{"formula": "Cu2InGaO4", "sg": "P-3m1, trigonal", "case": "+2% [0001] uniaxial strain", "xc": "GGA-PBE", "computed band-gap energy [eV]": 0.38}
{"formula": "ordered Ta0.2Nb0.8C", "sg": "P-6m2, hexagonal", "xc": "r²SCAN", "computed band-gap energy [eV]": 0.00}
{"formula": "ordered Ge0.5Si0.5O2", "sg": "Cmmm, orthorhombic", "case": "-1% [001] uniaxial strain", "xc": "GW (G0W0@PBE)", "computed band-gap energy [eV]": 5.50}
{"formula": "Y2ScAlO6", "sg": "P4/mmm, tetragonal", "xc": "GGA-PBEsol", "computed band-gap energy [eV]": 2.31}
{"formula": "CrFeCuGa", "sg": "P4mm", "case": "at 16 GPa", "xc": "LDA", "computed band-gap energy [eV]": 0.00}
{"formula": "PtNiGeSi", "sg": "Pm", "case": "at 7.5 GPa", "xc": "r²SCAN", "computed band-gap energy [eV]": 0.00}
{"formula": "w-BN", "sg": "P63mc", "case": "+1.5% uniaxial strain along [11-20]", "xc": "HSE06@PBE", "computed band-gap energy [eV]": 6.57, "experimental value": "unstrained BN (phase not stated): band gap = 6.4 eV (300 K, indirect)"}
{"formula": "Ag3CdNiSe4", "sg": "P-43m, cubic", "case": "FM", "xc": "RPBE", "computed band-gap energy [eV]": 0.00}
{"formula": "La2O3", "sg": "P6/mmm, hexagonal", "xc": "WC", "computed band-gap energy [eV]": 1.55, "experimental value": "La2O3 (P-3m1): band gap = 6.0 eV"}
{"formula": "2H-AlP", "case": "ε = +3% along [1-100], all other strain components zero", "xc": "HSE06@PBE", "computed band-gap energy [eV]": 2.48, "experimental value": "unstrained AlP (F-43m): band gap = 2.5 eV (0 K)"}
{"formula": "Si2As3PO14", "sg": "P1, triclinic", "xc": "GGA-PBEsol", "computed band-gap energy [eV]": 2.69}
{"formula": "monoclinic NiP2", "sg": "C2/c", "case": "+1.6% biaxial strain in the (100) plane", "xc": "HSEsol", "remark": "doubtful: the k-points may have missed a band edge, or a crossing of bands", "computed band-gap energy [eV]": 1.05, "experimental value": "unstrained NiP2 (C2/c): optical gap = 0.73 eV (298 K)"}
{"formula": "Rb2SiF6", "sg": "Fm-3m, cubic", "case": "-1% [111] uniaxial strain", "xc": "mBJ", "computed band-gap energy [eV]": 11.71}
{"formula": "ordered Ta0.5Nb0.5O2", "sg": "Cmmm, orthorhombic", "xc": "AM05", "computed band-gap energy [eV]": 0.00}
{"formula": "In4S5Se", "sg": "C2", "case": "+0.5% uniaxial strain along [100]", "xc": "HSE06@PBE", "remark": "doubtful: the step to a band edge, which was taken from another method's bands, may not hold here", "computed band-gap energy [eV]": 1.30}
{"formula": "ScIn2GaO6", "sg": "R3, rhombohedral", "xc": "r²SCANh", "computed band-gap energy [eV]": 4.10}
{"formula": "SnPbSeTe", "sg": "Pmn21, orthorhombic", "case": "P = 1.5 GPa", "xc": "B3LYP", "computed band-gap energy [eV]": 1.37}
{"formula": "In2AlAs2Sb", "sg": "P3m1", "case": "at 4 GPa", "xc": "PBE0", "computed band-gap energy [eV]": 0.98}
{"formula": "In8SeSTe6", "sg": "Cmm2, orthorhombic", "case": "P = 1 GPa", "xc": "HSE03", "computed band-gap energy [eV]": 0.00}
{"formula": "AgCuS", "sg": "Cmcm, orthorhombic", "xc": "r²SCAN", "computed band-gap energy [eV]": 0.35, "experimental value": "AgCuS (room-temperature orthorhombic (beta), Cmc21): band gap = 0.9 eV (optical diffuse reflectance)"}
{"formula": "Rb2O6IBr", "sg": "R3m", "case": "+1% biaxial strain in the (10-10) plane", "xc": "LDA", "computed band-gap energy [eV]": 2.40}
{"formula": "Mn3Ni6InGa2", "sg": "P-3m1, trigonal", "case": "-1.2% equibiaxial strain in (0001)", "xc": "GGA-PBEsol", "computed band-gap energy [eV]": 0.00}
{"formula": "GeBi3InTe7", "sg": "P3m1, trigonal", "xc": "LDA", "computed band-gap energy [eV]": 0.00}
{"formula": "Tl2SnCl6", "sg": "Fm-3m, cubic", "xc": "r²SCAN0", "computed band-gap energy [eV]": 4.74}